{"compound": "Ti2RuNiAl2", "space_group": "P-6m2, hexagonal", "method": "DFT-LDA", "energy of formation [eV per atom]": -0.5}
{"compound": "La2AgCuSi2", "space_group": "P-6m2, hexagonal", "method": "HSE06 hybrid DFT", "elastic constant C33 [GPa]": 112.7, "elastic constant C44 [GPa]": 50.19, "Poisson's ratio (Hill average)": 0.241, "longitudinal speed of sound in a polycrystal [km/s]": 4.912, "transverse speed of sound in a polycrystal [km/s]": 2.867, "elastic Debye temperature [K]": 334.7}
{"compound": "ordered HgS0.4Te0.6", "space_group": "R3m, rhombohedral", "method": "DFT-LDA", "volume [Å³ per atom]": 29}
{"compound": "Ag2RhCu", "space_group": "P4mm, tetragonal", "method": "TPSS", "net moment [μB per atom]": 0.1}
{"compound": "KCdSbI5Br", "space_group": "P1, triclinic", "method": "HISS", "theoretical smallest direct gap [eV]": 3.377}
{"compound": "HfTaNb4N6", "space_group": "P-6m2, hexagonal", "method": "DFT-LDA", "density of states within about 0.4 eV of the Fermi level [states/eV per atom]": 0.246}
{"compound": "MoWAl", "space_group": "Fmm2, orthorhombic", "system": "at the lattice parameters of TiWAl", "method": "r²SCAN+SOC", "density of states within about 0.2 eV of the Fermi level [states/eV per atom]": 0.713}
{"compound": "MgNi2In", "space_group": "P4/mmm, tetragonal", "method": "HSE06 hybrid DFT", "elastic Debye temperature [K]": 328.0}
{"compound": "MgZn3SeSTe2", "space_group": "Pm, monoclinic", "method": "r2SCAN meta-GGA", "hole mass (harmonic mean over directions) [m_e]": 0.321}
{"compound": "Ba4AsSe2F", "space_group": "P2/m, monoclinic", "method": "WC", "theoretical band gap [eV]": 0.7}
{"compound": "ZrGeO4", "space_group": "I41md, tetragonal", "method": "r2SCAN meta-GGA", "energy of formation [eV per atom]": -2.6}
{"compound": "Ba2Sr2AsBiO", "space_group": "Imm2, orthorhombic", "method": "DFT (PBEsol)", "energy of formation [eV per atom]": -1.6}
{"compound": "SbP3O4F4", "space_group": "P1, triclinic", "system": "at the lattice parameters of AsP3O4F4", "method": "rVV10", "remark": "without LO-TO splitting", "top optical phonon [cm⁻¹]": 887}
{"compound": "InSb-I", "system": "+2.4% uniaxial deformation along [001]", "method": "PBE0", "theoretical band gap [eV]": 0.8, "experiment": "unstrained InSb (sphalerite, F-43m): band gap = 0.17 eV (300 K, direct)"}
{"compound": "1T-HfS2", "method": "PET-MAD-S 1.6+D3(BJ) (machine-learned potential)", "volume [Å³ per atom]": 22}
{"compound": "ordered In0.5Al1.5O3", "space_group": "Cm, monoclinic", "method": "DFT (PBEsol)", "hole mass (harmonic mean over directions) [m_e]": 2.863, "shear modulus (Hill average) [GPa]": 76.05, "Young's modulus (Hill average) [GPa]": 198.0, "Poisson's ratio (Hill average)": 0.301, "longitudinal speed of sound in a polycrystal [km/s]": 7.644, "transverse speed of sound in a polycrystal [km/s]": 4.074}
{"compound": "BiSb3Se4Te2", "space_group": "Pm", "method": "rev-vdW-DF2", "energy of formation [eV per atom]": -0.2}
{"compound": "Ba2Ir2Zn", "space_group": "Immm, orthorhombic", "method": "DFT (PBEsol)", "resistivity at 300 K [μΩ cm]": 66}
{"compound": "MgCdZn3O5", "space_group": "R3m, rhombohedral", "method": "DFT-LDA", "remark": "doubtful: it includes the strain energy of another functional's geometry", "energy of formation [eV per atom]": -1.8}
{"compound": "HfSeH2", "space_group": "R-3m, rhombohedral", "method": "rev-vdW-DF2", "remark": "without LO-TO splitting", "top optical phonon [cm⁻¹]": 1356}
{"compound": "Li2Al2SeTe3", "space_group": "C2, monoclinic", "method": "HSE06 hybrid DFT", "highest zone-centre vibration of the computed cell [cm⁻¹]": 359.5}
{"compound": "Y2SiSe", "space_group": "I41/amd", "method": "MACE-MPA-0 (machine-learned potential)", "energy of formation [eV per atom]": -1.3}
{"compound": "CaMgBiI", "space_group": "R-3m, rhombohedral", "method": "PBEsol+D3", "volume [Å³ per atom]": 33}
{"compound": "SrRu2O6", "space_group": "P-31m, trigonal", "system": "+1.6% biaxial strain parallel to (10-10), zero out-of-plane strain", "method": "DFT (PBEsol)", "remark": "without LO-TO splitting", "top optical phonon [cm⁻¹]": 645, "experiment": "unstrained SrRu2O6 (layered hexagonal, Ru honeycomb, P-31m): highest zone-centre phonon = 632.5 cm⁻¹ (powder, 300 K, polarized Raman)"}
{"compound": "SrCaRh4Sn4", "space_group": "Cmmm, orthorhombic", "system": "+3% uniaxial deformation along [001]", "method": "TM", "density of states within about 0.2 eV of the Fermi level [states/eV per atom]": 0.487}
{"compound": "TiPt2S3Se3", "space_group": "Cm, monoclinic", "system": "at the lattice parameters of HfPt2S3Se3", "method": "r²SCAN+D3(BJ)", "remark": "without LO-TO splitting", "top optical phonon [cm⁻¹]": 384}
{"compound": "VBiO5", "space_group": "C2/c, monoclinic", "system": "at the lattice parameters of VSbO5", "method": "HSE06 hybrid DFT", "theoretical smallest direct gap [eV]": 2.693}
{"compound": "Mg2In2O5", "space_group": "R3m", "system": "-1.5% uniaxial strain along [0001]", "method": "r2SCAN meta-GGA", "lowest optical phonon at the zone centre (negative if imaginary) [cm⁻¹]": 67.08, "mean electronic relative permittivity": 3.667, "long-wavelength refractive index (mean over directions)": 1.915, "birefringence (extraordinary less ordinary index)": -0.064}
{"compound": "Mg2H2O3", "space_group": "P-3m1, trigonal", "system": "-2% uniaxial deformation along [11-20]", "method": "r²SCAN+D3(BJ)", "volume [Å³ per atom]": 8}
{"compound": "YCoAl2", "space_group": "Cmcm, orthorhombic", "system": "[100] axis strained by +1.5%, remaining dimensions unchanged", "method": "r2SCAN meta-GGA", "remark": "without LO-TO splitting", "top optical phonon [cm⁻¹]": 352}
{"compound": "Nb2MoZn", "space_group": "P4/mmm, tetragonal", "system": "-0.75% uniaxial deformation along [110]", "method": "r2SCAN meta-GGA", "remark": "without LO-TO splitting", "top optical phonon [cm⁻¹]": 254}
{"compound": "CuAl2Se3I", "space_group": "Cm, monoclinic", "system": "under 2 GPa pressure", "method": "r²SCAN+D3(BJ)", "mean electronic relative permittivity": 5.918, "long-wavelength refractive index (mean over directions)": 2.433}